DFT results

PET-OMAD-S (machine-learned potential) gives antifluorite Na<sub>2</sub>S a volume per atom of 23.0 A^3/atom. When it is measured, the volume is 23.39 Å³/atom (diffraction). PBE predicts that monoclinic ordered MnSe<sub>0.5</sub>Te<sub>0.5</sub> (P2/m) (-1.5% uniaxial strain along [001]) has a volume per atom of 21.7 A^3/atom. MACE-MPA-0 (machine-learned potential) gives trigonal Co<sub>2</sub>NiGe<sub>6</sub> (P-3m1) (at 9 GPa) a volume per atom of 14.5 A^3/atom. PBE gives monoclinic Pb<sub>3</sub>Si<sub>3</sub>N<sub>8</sub> (Pm) a volume per atom of 14.5 A^3/atom. rev-vdW-DF2 gives trigonal PbGe<sub>2</sub>C (P3m1) (at 2 GPa) a volume per atom of 18.9 A^3/atom. PBE predicts that cubic RbS<sub>4</sub>I (F-43m) has a volume per atom of 38.4 A^3/atom. PET-OMat-S (machine-learned potential) gives tetragonal MnCo<sub>6</sub>Pt (P4/mmm) (-2% uniaxial strain along [110]) a volume per atom of 11.2 A^3/atom. GFN1-xTB (tight binding) predicts that CaF2-type NiSi<sub>2</sub> has a volume per atom of 15.0 A^3/atom. As measured, it has a volume of 13.17 Å³/atom (diffraction).